Computed values

formula & space group & system & experiment & functional & remark & result \\
\hline
MgMoN$_2$ & No. 194 & - & - & HSEsol & - & ΔE$_f$ -1.1 eV atom⁻¹ \\
FeRh$_2$Tc$_5$ & No. 38 & - & - & r²SCAN & - & V/N 14 Å³/atom \\
As$_2$CdMgSeSr$_2$ & No. 10 & neutral Se-site vacancy (VSe) & - & r²SCAN & - & change in net magnetic moment per vacancy 0.00 μ_B \\
Cs$_2$F$_4$Sn & No. 62 & - & - & r²SCAN & - & theoretical density 4.75 g/cm3; energy above the lowest-energy combination of other phases -13 meV atom⁻¹; cohesive energy 3.93 eV atom⁻¹ \\
Bi$_4$Ni$_3$Rh$_3$Sb$_2$Y$_6$ & No. 25 & - & - & r²SCAN & - & bulk modulus B$_0$ 94 GPa \\
AlCuNbSi & No. 47 & - & - & r²SCAN & - & modulus of rigidity (G) 69 GPa; elastic modulus (E) 181 GPa \\
BeAl2SiO6 & Pnma & - & - & r2SCAN+rVV10 & - & theoretical density 3.90 g/cm3; energy above the lowest-energy combination of other phases 68 meV atom⁻¹; cohesive energy 6.48 eV atom⁻¹ \\
Cs6CaV2O8Te & P-3m1 & - & - & r²SCAN & - & ΔE$_f$ -2.4 eV atom⁻¹ \\
RbAcS2 & R-3m & - & - & r2SCAN+rVV10 & - & ΔE$_f$ -2.2 eV atom⁻¹ \\
AcInTe & P4/nmm & - & - & GGA-PBEsol & - & bulk modulus B$_0$ 47 GPa \\
As$_2$Se$_3$(101) slab & No. 12 & - & - & r2SCAN+rVV10 & - & surface energy σ 0.2 J/m2 \\
Ga$_4$O$_5$ & No. 12 & - & - & r²SCAN & - & modulus of rigidity (G) 47 GPa; elastic modulus (E) 127 GPa \\
Sr2Zr2V2O11 & R32 & - & - & r²SCAN & - & V/N 16 Å³/atom \\
CaCuFO$_4$V & No. 15 & - & - & r²SCAN & - & V/N 12 Å³/atom \\
CoCuPt$_2$ & No. 123 & - & - & r²SCAN & - & site magnetic moment (max.) 2.23 μ_B; saturation magnetic polarisation J$_s$ 0.58 T; unsigned degree of spin polarisation at E$_F$ 49 %; energetic preference for ferromagnetism over the lowest-lying alternative ordering 31 meV per magnetic atom \\
Cr$_3$NPt & No. 2 & - & - & r²SCAN & - & site magnetic moment (max.) 2.51 μ_B; saturation magnetic polarisation J$_s$ 0.00 T; unsigned degree of spin polarisation at E$_F$ 0.00 % \\
La$_3$Si$_4$Sr & No. 44 & - & - & r2SCAN+rVV10 & - & theoretical density 4.92 g/cm3; energy above the lowest-energy combination of other phases 19 meV atom⁻¹; cohesive energy 4.98 eV atom⁻¹; electronic density of states at the Fermi level N(E$_F$) 0.49 per eV per atom \\
spinel MnFe2O4 & Fd-3m & - & ordered moment = 4.6 μB (spinel, for Mn, 4.2 K, tetrahedral A-site average, about 81% Mn, rest Fe, neutron diffraction), saturation magnetisation = 0.5 T (spinel, saturation) & r2SCAN+U & - & site magnetic moment (max.) 3.99 μ_B; saturation magnetic polarisation J$_s$ 0.75 T; energetic preference for ferromagnetism over the lowest-lying alternative ordering -170 meV per magnetic atom \\
SrGeTeO6 & P312 & - & volume = 13.34 Å³/atom (diffraction) & r²SCAN & - & V/N 13 Å³/atom \\
TbCrSi & P4/nmm & - & - & GGA-PBEsol & - & theoretical density 7.34 g/cm3; energy above the lowest-energy combination of other phases 152 meV atom⁻¹; electronic density of states at the Fermi level N(E$_F$) 0.83 per eV per atom \\
Ti6CN5 & C2/m & - & - & r²SCAN & - & bulk modulus B$_0$ 288 GPa \\
Ti8CN4 & P-4m2 & - & - & r²SCAN & - & net magnetic moment μ 0.0 μB per atom \\
O1-CoO$_2$ & - & - & - & r2SCAN+U+rVV10 & the magnetic order is undecided & site magnetic moment (max.) 1.04 μ_B; saturation magnetic polarisation J$_s$ 0.00 T \\
Fe$_2$Ru$_8$Si$_3$Sn$_2$Ti$_5$ & No. 12 & - & - & r2SCAN+rVV10, at 300 K with vibrations & - & vibrationally corrected r²SCAN volume at 300 K 13.71 Å³/atom \\